Calculated properties

Calculations on PtSi (space group P6_3/mmc, hexagonal) with PET-OMAD-S (machine-learned potential) yield an average volume per atom of 15.7 Å³ per atom. Experimentally, PtSi (Pnma) has a volume of 14.95 Å³/atom (diffraction).